According to DFT (PBE), ordered Hf<sub>0.5</sub>Ti<sub>0.5</sub>Si<sub>2</sub> in Amm2 (ε<sub>biax</sub> = -1.5% in the (010) plane, all other strains zero) (remark: doubtful) has an E<sub>strain</sub> of 7.041 meV atom⁻¹. At the LAK level, Sc<sub>2</sub>FeAlO<sub>6</sub> in C2/m (remark: doubtful) shows a maximum local spin moment of 3.950 Bohr magnetons. At the DFT (r2SCAN) level, InB<sub>2</sub>AlN<sub>4</sub> in P-4m2 shows a c<sub>33</sub> of 483.2 GPa, a c<sub>44</sub> of 148.4 GPa, a polycrystalline Poisson's ratio ν (Hill average) of 0.256, a speed of sound (longitudinal, polycrystalline) of 9.335 km s⁻¹, a polycrystalline transverse sound velocity of 5.345 km s⁻¹ and a Debye temperature derived from elastic moduli of 849.3 K. At the PBE+D3(BJ) level, MoPtSe<sub>4</sub> in P-6m2 shows a mass density of 8.363 g cm⁻³, an average nearest-neighbour interatomic distance of 2.546 Å, a lattice parameter a of 3.357 Å, a cell length c of 12.35 Å and a mean distance d<sub>avg</sub> of the 6 nearest atoms from the Pt site of 2.546 Å. At the DFT (PBEsol) level, ordered GaP<sub>0.375</sub>As<sub>0.625</sub> in P2 (-1.5% strain applied along the [100] axis) shows a mean atomic volume of 21.5 Å³ per atom. According to DFT (PBEsol), Cr<sub>2</sub>O<sub>2</sub>Se in I4<sub>1</sub>md (at a pressure of 4.5 GPa) has a mean atomic volume of 12.7 Å³ per atom. At the SevenNet-0 (machine-learned potential) level, CuMn2S4 in Fd-3m (at 1.5 GPa) shows a mean atomic volume of 16.3 Å³ per atom. At the PET-OMAD-S (machine-learned potential) level, In<sub>2</sub>Al<sub>4</sub>NSb<sub>5</sub> in P3m1 shows a formation energy per atom of 0.03 eV per atom. At the DFT (PBE) level, K<sub>2</sub>CaZrO<sub>4</sub> in F-43m shows a mean atomic volume of 26.9 Å³ per atom. According to DFT (PBE), ordered Hf<sub>0.75</sub>Ti<sub>0.25</sub>N in P2<sub>1</sub>/m (under biaxial strain of +1.2% in the (100) plane) has a mean density of states in a window of roughly ±0.4 eV centred on E<sub>F</sub> of 0.326 states/eV per atom. At the DFT (PBEsol) level, Ta2O5 in Cmmm shows an orientationally averaged effective hole mass (harmonic average) of 2.055 m₀. According to rev-vdW-DF2, tetragonal PtS (ε<sub>biax</sub> = +3% in the (100) plane, all other strains zero) (remark: without LO-TO splitting) has a highest optical phonon frequency at Γ of 412 cm^-1. At the GFN1-xTB (tight binding) level, ordered In<sub>0.25</sub>Ga<sub>0.75</sub>P in P-4m2 shows a c<sub>44</sub> of 45.91 GPa, a polycrystalline Poisson's ratio ν (Hill average) of 0.287, a H<sub>V</sub> (empirical estimate) of 5.437 GPa, a speed of sound (longitudinal, polycrystalline) of 5.476 km s⁻¹, a polycrystalline transverse sound velocity of 2.995 km s⁻¹ and a Debye temperature derived from elastic moduli of 348.8 K. According to DFT (PBE), KSn3P3 in Pnma (-2.4% uniaxial strain along [010]) has a CBM effective mass of 0.34 m₀. At the DFT (PBEsol) level, ordered Ge<sub>0.5</sub>Si<sub>0.5</sub>O<sub>2</sub> in C2 (-0.5% strain applied along the [001] axis) shows a mean atomic volume of 15.8 Å³ per atom. According to hybrid DFT (HSE06), Ga<sub>2</sub>Al<sub>5</sub>As<sub>5</sub>Sb<sub>2</sub> in R3m has a theoretical smallest direct gap of 1.162 eV. According to DFT (LDA), SrZn<sub>2</sub>Sb<sub>2</sub> in P-3m1 (at a pressure of 2 GPa) has a theoretical band gap of 0.00 eV. When SrZn2Sb2 (P-3m1) at ambient pressure is measured, the band gap is 0.27 eV (polycrystal, thermal gap from the Seebeck maximum). At the BLYP level, PtNi<sub>5</sub> in Cmmm (+1% strain applied along the [001] axis) shows a mean density of states in a window of roughly ±0.2 eV centred on E<sub>F</sub> of 1.618 states/eV per atom, a spin polarization near the Fermi level of -76.95 % and a maximum local spin moment of 0.679 Bohr magnetons. According to DFT (PBE), In<sub>4</sub>Ga<sub>4</sub>P<sub>5</sub>As<sub>3</sub> in P1 has a CBM effective mass of 0.03 m₀. According to DFT (PBEsol), KLaZr2O6 in I-42m (+4.5% biaxial strain in the (100) plane) (remark: doubtful) has a CBM effective mass of 1.37 m₀. At the DFT (PBEsol) level, Rb2PtCl4 in P4/mmm, no. 123 (uniaxial strain ε = +1% along [110]) shows an E<sub>strain</sub> of 0.249 meV atom⁻¹ and a uniaxial stress (tension positive) of 0.198 GPa. According to revPBE, ScB<sub>5</sub>N<sub>6</sub> in Amm2 (remark: doubtful) has an orientationally averaged effective hole mass (harmonic average) of 1.328 m₀. According to Stillinger-Weber (force field), HgCdSTe in P3m1 has a G<sub>H</sub> of 21.06 GPa, an E<sub>VRH</sub> of 55.11 GPa, a c<sub>11</sub> of 70.66 GPa, a c<sub>12</sub> of 31.50 GPa, a c<sub>13</sub> of 34.75 GPa and a c<sub>33</sub> of 91.52 GPa. At the r²SCAN+rVV10 level, TiS2 in P-3m1 (+3% biaxial strain in the (0001) plane) (remark: doubtful) shows a mean density of states in a window of roughly ±0.2 eV centred on E<sub>F</sub> of 0.078 states/eV per atom.